Computed values

r²SCAN+rVV10 gives PdTeI (space group P4<sub>2</sub>/mmc) a formation energy from the elements of -0.3 eV atom⁻¹.
r²SCAN+U predicts that Pb<sub>2</sub>ZnNiO<sub>6</sub> (space group R3) has a formation energy from the elements of -1.2 eV atom⁻¹.
r²SCAN+rVV10 gives Co<sub>5</sub>PtTe<sub>12</sub> (space group C2/m) a formation energy from the elements of -0.2 eV atom⁻¹.
r²SCAN+rVV10 predicts that ZrBr<sub>2</sub> (space group P-1) has a formation energy from the elements of -1.5 eV atom⁻¹. In the lab, ZrBr2 (trigonal) shows a formation enthalpy of -404.6 kJ/mol, or -1.398 eV/atom (298 K).
r²SCAN+rVV10 predicts that BaScTe<sub>2</sub> (space group R-3m) has a formation energy from the elements of -1.6 eV atom⁻¹.
r²SCAN+rVV10 gives TcH<sub>6</sub>F<sub>12</sub> (space group R-3) a formation energy from the elements of -1.8 eV atom⁻¹.
r2SCAN predicts that Ag<sub>6</sub>Au<sub>5</sub>In (space group Immm) has a formation energy from the elements of -0.1 eV atom⁻¹.
r²SCAN+rVV10 gives MgBeTe2 (space group P-4m2) a formation energy from the elements of -0.7 eV atom⁻¹.
r2SCAN predicts that La2Ru2B2C (space group C2/m) has a formation energy from the elements of -0.5 eV atom⁻¹.
r2SCAN predicts that LaMgAg (space group P-6m2) has a formation energy from the elements of -0.2 eV atom⁻¹.
r2SCAN gives YTcO<sub>4</sub>Br (space group C2/m) a formation energy from the elements of -2.2 eV atom⁻¹.
r2SCAN predicts that Y<sub>3</sub>CoRu<sub>2</sub> (space group P4/mmm) has a formation energy from the elements of -0.2 eV atom⁻¹.
r2SCAN predicts that Ba3Ga2SnGe (space group Imm2) has a formation energy from the elements of -0.7 eV atom⁻¹.
r²SCAN+rVV10 predicts that FrAmTe<sub>2</sub> (space group R-3m) has a formation energy from the elements of -1.4 eV atom⁻¹.
r2SCAN predicts that La<sub>2</sub>PdAg<sub>3</sub>Sn<sub>4</sub> (space group P-4m2) has a formation energy from the elements of -0.5 eV atom⁻¹.
r²SCAN+U predicts that Mn3(SeO3)3·H2O (space group P-1) has a formation energy from the elements of -1.4 eV atom⁻¹.
r2SCAN gives Ni<sub>4</sub>Pt<sub>15</sub>Cu (space group P4/mmm) a formation energy from the elements of -0.1 eV atom⁻¹.
r²SCAN+rVV10 gives Ho<sub>5</sub>PdBi<sub>2</sub> (space group Pnma) a formation energy from the elements of -0.8 eV atom⁻¹.
r2SCAN gives Mg<sub>4</sub>InGa<sub>2</sub> (space group R-3m) a formation energy from the elements of -0.1 eV atom⁻¹.
r2SCAN gives Sc<sub>3</sub>Zr<sub>2</sub>N<sub>4</sub> (space group R-3m) a formation energy from the elements of -1.9 eV atom⁻¹.
r2SCAN predicts that CdSiAs2 (space group P-4m2) has a formation energy from the elements of -0.1 eV atom⁻¹. Measurements on CdSiAs2 (I-42d) find a formation enthalpy of -74.5 kJ/mol, or -0.193 eV/atom.
r2SCAN predicts that CaPd3 (space group R-3m) has a formation energy from the elements of -0.6 eV atom⁻¹.
r²SCAN+U+rVV10 predicts that KNaFe<sub>2</sub>Br<sub>6</sub> (space group C2/c) has a formation energy from the elements of -1.2 eV atom⁻¹.
r2SCAN predicts that MgIn2TiO6 (space group R3) has a formation energy from the elements of -2.5 eV atom⁻¹.
r2SCAN predicts that La<sub>3</sub>Co<sub>2</sub>Ga<sub>9</sub> (space group Immm) has a formation energy from the elements of -0.5 eV atom⁻¹.
r2SCAN gives KNO<sub>3</sub>-IV a formation energy from the elements of -1.1 eV atom⁻¹. When it is measured, the formation enthalpy is -494.5 kJ/mol (298.15 K, National Bureau of Standards evaluation of thermochemical measurements).
r²SCAN+rVV10 gives KTlRuBr6 (space group No. 163) a formation energy from the elements of -0.8 eV atom⁻¹.
r2SCAN gives Y<sub>3</sub>Al<sub>2</sub>Ge<sub>4</sub> (space group C2/m) a formation energy from the elements of -0.7 eV atom⁻¹.
r2SCAN predicts that La<sub>2</sub>Ru<sub>3</sub>Ge (space group R-3m) has a formation energy from the elements of -0.4 eV atom⁻¹.
r2SCAN gives La<sub>2</sub>Nd<sub>2</sub>O<sub>4</sub>Se<sub>3</sub> (space group Amm2) a formation energy from the elements of -3.1 eV atom⁻¹.
r2SCAN gives NaRu(CO<sub>3</sub>)<sub>2</sub> (space group R-3) a formation energy from the elements of -1.5 eV atom⁻¹.
r²SCAN+rVV10 predicts that CsKSiOS<sub>2</sub> (space group P-1) has a formation energy from the elements of -1.8 eV atom⁻¹.